1. monoclinic ordered Cd0.25Zn0.75S0.75Se0.25 (Cm): DFT-HSE06 computed widest gap near the Fermi level 2.623 eV, computed gap between filled and empty levels 2.623 eV
2. chalcopyrite zinc silicon diarsenide (I-42d), Te-for-As substitution, 1 in 16: DFT (LDA) computed widest gap near the Fermi level 0.814 eV, computed gap between filled and empty levels 0.000 eV [measured: undoped ZnSiAs2 (I-42d): band gap 1.7 eV]
3. monoclinic ordered Cd0.125Hg0.875Te (Cm): CAM-B3LYP computed widest gap near the Fermi level 2.066 eV, computed gap between filled and empty levels 2.066 eV
4. stannite-type copper zinc tin sulphide, Ca-for-Zn substitution, 1 in 4: M11 computed widest gap near the Fermi level 5.911 eV, computed gap between filled and empty levels 5.911 eV
5. trigonal KNiAu3C6N6 (P312): optPBE-vdW computed widest gap near the Fermi level 1.794 eV, computed gap between filled and empty levels 1.794 eV
6. tetragonal KNaLaNbO5 (P4/nmm), Ta-for-Nb substitution, 1 in 4: HSE12s computed widest gap near the Fermi level 5.311 eV, computed gap between filled and empty levels 5.311 eV
7. hexagonal GaAl2As3 (P63mc), Si-for-As substitution (next to 4 Al), 1 in 24: DFT-HSE06 computed widest gap near the Fermi level 1.558 eV, computed gap between filled and empty levels 0.000 eV
8. monoclinic ordered PbS0.5Se0.5 (Cm), As-for-S substitution (site 3 of 3), 16.7% As: DFT-HSE06 (remark: doubtful: the k-mesh, or the interpolation on it, may be too coarse) computed widest gap near the Fermi level 0.564 eV [measured: undoped PbS0.5Se0.5 (alloy, Fm-3m): band gap 0.33 eV (300 K)]
9. monoclinic CuTaO3 (C2/m), vanadium-for-Ta substitution (site 1 of 2), 25% V: DFT-r2SCAN (remark: doubtful) computed widest gap near the Fermi level 1.073 eV [measured: undoped CuTaO3 (R-3c): band gap 2.23 eV (powder, diffuse reflectance)]
10. orthorhombic SrFe2OSe2 (Pmmn), S-for-Se substitution, 1 in 8: DFT-HSE06 (remark: not the ground state; doubtful: the result may owe much to the strain of another method's geometry) computed widest gap near the Fermi level 0.775 eV, computed gap between filled and empty levels 0.775 eV
11. InGa3Al4As8 (C2): GW (G0W0 from r2SCAN) computed widest gap near the Fermi level 1.730 eV, computed gap between filled and empty levels 1.730 eV
12. monoclinic CaLa2ZrO6 (P21/c), F-for-O substitution (site 3 of 3), 1 in 24: DFT-HSE06 computed widest gap near the Fermi level 4.766 eV, computed gap between filled and empty levels 1.326 eV, net spin moment of the cell 1 μB, largest spin moment on one atom 0.340 μB